DFT results

Bi1 Ca1 I1 S2 in C2/m, No. 12
functional: vdW-DF-cx
net magnetic moment: 0.0 μB/atom

B2 RhAl
functional: the RPA on formation and cohesion (on PBEsol's orbitals)
formation energy by the RPA: -1.10 eV per atom
cohesive energy by the RPA: 5.41 eV per atom
lab value: formation enthalpy = -212.7 kJ/mol (powder, direct synthesis calorimetry)

Cr2 Mn1 N1 in C222₁, No. 20, treated as non-magnetic
functional: r²SCAN
density: 7.32 g/cm³
cohesive energy: 3.75 eV/atom
states at Fermi level: 1.188 per eV per atom

Au3 Pd1 Sb2 in R3̄m, No. 166
functional: r²SCAN
shear modulus: 13 GPa
Young's modulus: 35 GPa

Fe2VO5F in Cc
functional: r²SCAN+U
spin polarisation of a current along its best direction: 0.0 %
largest altermagnetic splitting: 0.00 eV
mean altermagnetic splitting: 0.000 eV
lead of the best altermagnetic order over the best other: -32.5 meV per magnetic atom

Pb1 Pt2 Zr2 in P4₂/mnm, No. 136, treated as non-magnetic
functional: r²SCAN
computed band gap: 0.0 eV

Cs3NiO2(O2)2 in P-1
functional: r²SCAN+U
density: 4.06 g/cm³
energy above competing phases: 10 meV/atom

Au1 Cs2 P1 in Cmcm, No. 63
functional: r²SCAN
computed band gap: 1.0 eV